Simulation summary

* NbP [P6̄m2]: LDA average DOS within approximately ±0.2 eV of the Fermi level 0.263 states/eV per atom, mean magnitude of the group velocity on the Fermi surface 3.123 10⁵ m/s
* Zn₄Bi₂S [P4/mmm]: PBEsol average DOS within approximately ±0.2 eV of the Fermi level 0.267 states/eV per atom
* TlAsGe₂N₄ [I4̄], at 4 GPa: PBEsol average DOS within approximately ±0.2 eV of the Fermi level 0.693 states/eV per atom
* FeB [Pnma]: LDA (VWN) average DOS within approximately ±0.2 eV of the Fermi level 0.816 states/eV per atom, electron spin polarization in an energy window around EF -77.47 %, largest single-site spin moment (m_max) 1.132 μB; vs measured: ordered moment 1.1 μB (for Fe, 4 K, magnetisation)
* Li₂InSn [Fm3̄m]: LDA average DOS within approximately ±0.2 eV of the Fermi level 0.298 states/eV per atom
* Pt₅Ga₃ [Cmmm]: PBE average DOS within approximately ±0.2 eV of the Fermi level 0.331 states/eV per atom
* C15 SrPd₂: PBE average DOS within approximately ±0.2 eV of the Fermi level 0.465 states/eV per atom
* VSnSe₄ [P3̄m1]: LDA average DOS within approximately ±0.2 eV of the Fermi level 0.476 states/eV per atom, electron spin polarization in an energy window around EF 69.81 %, largest single-site spin moment (m_max) 1.409 μB